Calculated properties

[r2SCAN+rVV10] TiMoS2Te2 in P-6m2: lowest zone-centre optic mode frequency (negative when imaginary) = 30.60 1/cm
[r2SCAN] ZnCd3Te3S in Cm (remark: doubtful): low-frequency dielectric constant = 10.7
[LDA] In2CS in I-42d: V/N = 20.2 Å^3/atom
[PBEsol] scandium telluride (Sc2Te3) in R-3: formation energy = -1.23 eV per atom
[r2SCAN] Ba2AgSb in Fm-3m: density = 5.805 g/cm^3, avg. NN distance rNN = 3.605 Å, length of lattice vector a = 8.325 Å, mean distance d_avg of the 8 nearest atoms from the Ba site = 3.605 Å
[MS2] Ga2Al2S2Te3Se in P1 (remark: doubtful: it includes the strain energy of another functional's geometry): alloy formation enthalpy from the Cc parent compounds GaAlSSe2 and GaAlSTe2 = 9.959 meV atom⁻¹
[HSE06] vanadium molybdenum antimonide (V3Mo3Sb2) in R32: formation energy = -0.20 eV per atom
[PBEsol] TaWMoSi6 in Fmm2: lowest zone-centre optic mode frequency (negative when imaginary) = 130.8 1/cm, λ = 0.223, conduction-electron mean free path at 300 K = 11.62 nm
[HSE06] ScGaCO in P6_3mc, in the ScAlCO lattice: calculated bandgap energy = 2.22 eV
[r2SCAN] OsSbS in P2_1/c, in the FeSbS lattice: calculated bandgap energy = 1.52 eV [observed: unstrained OsSbS (P21/c): band gap 1.2 eV (thermal gap, from data above 700 K, resistivity vs temperature)]
[N12] stannite Cu2HgSnS4, +2% [110] uniaxial strain: V/N = 21.1 Å^3/atom
[r2SCAN] Mg-Sc-Ru compound MgSc2Ru in P4/mmm (remark: without LO-TO splitting): highest optical phonon frequency at Γ = 287 1/cm
[r2SCAN+D4] cubic GaSb, under 3 GPa pressure: V/N = 27.1 Å^3/atom
[PET-OMat-S (machine-learned potential)] NiAu2AgIn in P3m1: formation energy = -0.01 eV per atom
[optB88-vdW] NbSiP in P4/nmm: V/N = 15.5 Å^3/atom
[mBEEF] A15 Nb3Ga: V/N = 16.9 Å^3/atom [observed: volume 17.21 Å³/atom (diffraction)]
[PET-OMat-S+D3(BJ) (machine-learned potential)] AgPbTeF in P4/nmm, under 6 GPa pressure: V/N = 20.1 Å^3/atom
[HISS] potassium lithium fluoride (KLi2F3) in Immm, -1.6% equibiaxial strain in (010): V/N = 11.3 Å^3/atom
[AK13] AlGe3C3N in Pm: electron band mass = 0.45 mₑ
[HSE06] Ba2MnH7 in Cm: V/N = 13.1 Å^3/atom
[MACE-MPA-0 (machine-learned potential)] sodium potassium oxide (NaKO) in R3m: elastic stiffness constant C44 = 16.00 GPa, Poisson's ratio νH in the Hill approximation = 0.269, polycrystalline P-wave velocity = 4.815 km s⁻¹, transverse acoustic velocity vT in polycrystalline form = 2.706 km s⁻¹, θD^el = 331.8 K
[HSE06] rhombohedral Bi in R-3m, +3% [1-100] uniaxial strain: lowest zone-centre optic mode frequency (negative when imaginary) = 80.84 1/cm
[r2SCAN+D3(BJ)-ATM] CdAlNO in Pmc2_1: low-frequency dielectric constant = 9.6
[LDA] palladium lead fluoride (PdPbF6) in R-3m (remark: doubtful: it includes the strain energy of another functional's geometry): formation energy = -1.95 eV per atom
[r2SCAN] lead cadmium sulfide (PbCd3S4) in I-42m: hole effective mass mh* harmonically averaged over directions = 1.064 mₑ, highest zone-center phonon frequency of the computed cell = 281.3 1/cm
[HSE06] Fe-Ga-Al compound FeGa2Al6 in P-62m: formation energy = -0.01 eV per atom
[PBEsol] CsGeO6I in P312: low-frequency dielectric constant = 7.6
[PBEsol] ordered Ta1.5Nb0.5W in P4/mmm: bulk elastic modulus = 232 GPa
[PET-MAD-S 1.6 (machine-learned potential)] Sn2Ge3S2Se3 in R3m: formation energy = -0.26 eV per atom
[r2SCAN] ordered AlP0.75Sb0.25 in Amm2: calculated Eg (direct) = 0.863 eV
[r2SCAN] CsRbThGeS4 in P2/m: electron band mass = 0.73 mₑ
[r2SCAN] ZnInGaSeS2Te in P1: density = 4.731 g/cm^3, avg. NN distance rNN = 2.396 Å, length of lattice vector a = 5.780 Å, b-axis length = 5.784 Å, cell parameter along the c axis = 6.680 Å, mean separation ⟨d⟩ between selenium and its 3 closest neighbors = 2.499 Å